1. hexagonal Na3Bi (P63/mmc), (0001) surface, 19.2 Å film: HSEsol theoretical smallest valence-to-conduction band gap at the same k-point 0.412 eV; vs experiment: Na3Bi (6-layer polytype, P63/mmc): band gap = 0.07 eV (film, 3 layers, 4.5 K, scanning tunnelling spectroscopy)